At the HSE06+D3(BJ) level, C8H7SbTe2 [P21] ((001) biaxial strain, ε∥ = -1.5%, ε⊥ = 0) shows a theoretical bandgap energy of 0.99 eV.
According to HSE06 hybrid DFT, In2Cu intermetallic [P-3m1] has a theoretical bandgap energy of 0.00 eV.
According to HISS, MnAu2Ag6 intermetallic [P-1] has a theoretical bandgap energy of 0.00 eV.
At the r²SCAN+rVV10 level, La4SnPbO10 (lanthanum tin lead oxide) [P2/m] (+1.5% [010] uniaxial strain) shows a theoretical bandgap energy of 1.62 eV.
At the HSE06 hybrid DFT level, MgCa4Te4S [Immm] shows a theoretical bandgap energy of 2.48 eV.
At the HSE06+D3 level, diarsenic trisulfide [P-1] shows a theoretical bandgap energy of 2.79 eV. Experimentally, As2S3 (amorphous) has an optical gap of 2.35 eV.
According to GGA-PBEsol, Ni2CuSn intermetallic [Fm-3m] (+0.75% [001] uniaxial strain) has a theoretical bandgap energy of 0.00 eV.
At the evGW@r²SCAN level, cubic K2TeBr6 [Fm-3m] (-3% uniaxial strain along [001], other dimensions held) shows a theoretical bandgap energy of 3.58 eV. As measured, unstrained K2TeBr6 (P21/c) has an optical gap of 2.17 eV (optical).